According to r2SCAN, Na5Li4Ta3S12 [#121] has a piezoelectric d coefficient for hydrostatic loading of 0.0 pC/N, a highest piezoelectric charge constant in shear of 66.8 pC/N and a maximum thickness-shear mode (TSM) coupling k² of 16.6 %.
According to DD-r²SCANH, α-V2O5 has a calculated bandgap of 3.7 eV. In the lab, V2O5 (Pmmn) shows an optical gap of 2.35 eV (layered bulk V2O5, optical measurement from earlier literature).
According to r²SCAN+rVV10, KAuSe [#67] has a static dielectric constant of 7.
According to r²SCAN+rVV10, Rb2Li2TiTe4 [#132] (gap: HSE06, wavelength: 589, thickness: 500) has a calculated Kane energy at the minimum direct band gap of 0.00 eV.